First-principles data

At the RS-DDH level, I6 Li2 Zr1 in R-3 shows a calculated smallest direct gap of 3.243 eV.
At the r²SCAN level, O2 Te1 Y2 in I4/mmm (at 10 GPa) shows a calculated smallest direct gap of 2.826 eV.
According to RS-DDH, Cs2 Na2 Se1 Te1 in P4mm has a calculated smallest direct gap of 3.614 eV.
According to r2SCAN+D3(BJ), Br2 H1 Sc1 in P6<sub>3</sub>/mmc has a calculated smallest direct gap of 3.029 eV.
At the HSE06 level, B2 F10 Li3 Na1 in C2/m (ε<sub>biax</sub> = +1% in the (001) plane, all other strains zero) shows a calculated smallest direct gap of 9.540 eV, an energy relative to the unstrained cell of 0.719 meV/atom and a mean in-plane stress, positive in tension of 1.032 GPa.
According to HSE06, Mg3BN3 in P63/mmc (-0.75% biaxial strain in the (0001) plane) has a calculated smallest direct gap of 2.681 eV, an energy relative to the unstrained cell of 1.001 meV/atom and a mean in-plane stress, positive in tension of -1.756 GPa.
According to vdW-DF-C09, Al2 Ga1 N3 in I-4m2 (uniaxial [100] strain of +2.4%) has a calculated smallest direct gap of 3.178 eV. In the lab, Al2 Ga1 N3 (alloy, P63mc) shows a band gap of 4.87 eV (film, optical transmittance and reflectance).
At the optB88-vdW level, Bi1 O3 Sc1 in Cc (+3% biaxial strain parallel to (001)) shows a calculated smallest direct gap of 2.931 eV.
At the r²SCAN level, Al2 As3 In2 P1 in R3m (shear strain of +3.38% between the [1-100] and [11-20] directions) shows a calculated smallest direct gap of 1.072 eV.
According to evGW0@r2SCAN, MgZn5CdSe7 in Cm has a calculated smallest direct gap of 2.543 eV.
According to PBEsol, AuIn5S4Se4 in P-42m (remark: doubtful: the gap is so narrow that the bands may be crossed or inverted) has a calculated smallest direct gap of 0.177 eV.
At the r2SCAN+D3(BJ) level, As1 Cl1 S1 in P6<sub>3</sub>mc shows a calculated smallest direct gap of 1.759 eV.
At the TASK level, As1 Fr1 Na2 O4 in I-42m shows a calculated smallest direct gap of 5.631 eV.
According to r2SCAN+rVV10+SOC, CdI2-type SnSe<sub>2</sub> (at 1 GPa) has a calculated smallest direct gap of 1.373 eV. When SnSe2 (CdI2 type, P-3m1) at ambient pressure is measured, the smallest direct gap is 1.97 eV (single crystal, 77 K, allowed direct transitions, optical absorption edge).
According to HSE06, Cd1 Mg3 Te4 in P-4m2 has a calculated smallest direct gap of 2.712 eV. When Cd1 Mg3 Te4 (alloy, F-43m) is measured, the band gap is 2.8 eV (film).
According to CAM-B3LYP, Hf1 O8 Si1 Zr2 in I-42m (at 15 GPa) has a calculated smallest direct gap of 9.659 eV.